Simulation summary

In₂LiRu in Fm3̄m, No. 225, +4.5% biaxial strain in the (110) plane
functional: DFT (PBEsol)
ρ: 7.993 g cm⁻³
mean distance to the closest neighbouring atom: 2.762 Å
minimum distance from Li to its nearest neighbors: 2.758 Å
longest Li bond length in the first coordination shell: 2.917 Å
out-of-plane strain ε⊥ for the (110) orientation: -3.183 %

AsBC₂ in Pmm2, No. 25, +2% biaxial strain in the (100) plane
functional: DFT (PBEsol)
mean atomic volume: 9 A^3/atom

CoNbSn half-Heusler, -1.5% biaxial strain in the (001) plane
functional: GW (G₀W₀@PBE)
theoretical VBM–CBM gap: 0.9 eV

O₂SnZn in Pmm2, No. 25
functional: HSE06@PBE
theoretical minimum vertical band gap: 1.949 eV

SrMnP2 in P4/nmm
functional: DFT (PBE)
remark: not the ground state; doubtful: it includes the strain energy of another functional's geometry
ΔEf: -0.7 eV atom⁻¹

tetragonal cesium superoxide in I4/mmm, No. 139, at 4 GPa
functional: r2SCAN meta-GGA
mean atomic volume: 20 A^3/atom
experimental value: CsO2 (I4/mmm) at ambient pressure: volume 24.55 Å³/atom (diffraction)

rock salt scandium monoselenide, +0.8% uniaxial strain along [111]
functional: DFT (PBEsol)
mean atomic volume: 20 A^3/atom
experimental value: unstrained ScSe (Fm-3m): volume 20.09 Å³/atom (diffraction)

1T-hafnium diselenide in P3̄m1, No. 164
functional: PBE+D3(BJ)
mean atomic volume: 24 A^3/atom

ordered In₀.₅Ga₀.₃₇₅Al₀.₁₂₅N in P4̄, No. 81
functional: DFT (PBE)
orientationally averaged effective hole mass (harmonic average): 0.177 mₑ

orthorhombic lanthanum lutetium oxide, +0.8% biaxial strain in the (010) plane
functional: DFT (PBEsol)
mean atomic volume: 15 A^3/atom

TiVO4 in Pmn21
functional: PBE+U
net magnetization: 0.2 μB/atom

Al₂B₆Ru in R3̄m, No. 166, R-3m order with 42% unlike pairs
functional: DFT (PBEsol)
electronic density of states near the Fermi level (within about 0.4 eV): 0.315 states/eV per atom

AsHgIZn in P3m1, No. 156
functional: PBEsol+D3(BJ)
mean atomic volume: 28 A^3/atom

Au (gold) in I4/mmm, No. 139
functional: DFT (PBEsol)
ρ: 18.83 g cm⁻³
mean distance to the closest neighbouring atom: 2.839 Å
lattice parameter a: 3.430 Å
lattice parameter c: 2.952 Å
mean bond length between the Au site and its 14 nearest neighbours: 3.024 Å
experimental value: Au (native gold, Fm-3m): density 19.3 g/cm³

B₂ClLaO₄ in P1̄, No. 2, at 4 GPa
functional: r2SCAN meta-GGA
remark: doubtful
orientationally averaged effective hole mass (harmonic average): 2.007 mₑ

BiSbO₄ (bismuth antimonate) in Cmmm, No. 65
functional: SevenNet-l3i5 (machine-learned potential)
isotropic shear modulus μ (Hill approximation): 57.92 GPa
modulus of elasticity (Hill average): 152.6 GPa

CGeSi₂ in P3m1, No. 156
functional: revPBE
ΔEf: 0.4 eV atom⁻¹

ordered Sb₂S₁.₅Se₁.₅, 2D sheet, +2% biaxial strain in its plane
functional: r2SCAN meta-GGA
remark: doubtful
electron affinity (EA): 4.7 eV

LaYGa2S6 in P4/mmm
functional: DFT (PBEsol)
mean atomic volume: 20 A^3/atom

TaMo in Cmmm, -0.8% biaxial strain in the (001) plane
functional: DFT (PBE)
longest Mo bond length in the first coordination shell: 2.817 Å
out-of-plane strain ε⊥ for the (001) orientation: 0.816 %

monoclinic indium monoselenide
functional: r2SCAN+D3(BJ)
theoretical VBM–CBM gap: 0.9 eV
experimental value: InSe (phase not stated): band gap 1.3 eV (300 K)

ordered Hf₀.₅Zr₀.₅Si in Pmm2, No. 25
functional: DFT (PBEsol)
theoretical VBM–CBM gap: 0.0 eV

AlBInN₃ in P3m1, No. 156
functional: DFT (PBE)
theoretical minimum vertical band gap: 0.958 eV

Ga2Al2PSb3 in P-4m2
functional: MACE-MPA-0 (machine-learned potential)
C44: 39.02 GPa
Poisson's ratio (Voigt–Reuss–Hill average): 0.291
theoretical Vickers hardness (Hv, empirical model): 4.275 GPa
isotropic aggregate VP: 4.635 km/s
shear sound speed (polycrystalline): 2.518 km/s
Debye temperature from elastic wave velocities: 277.4 K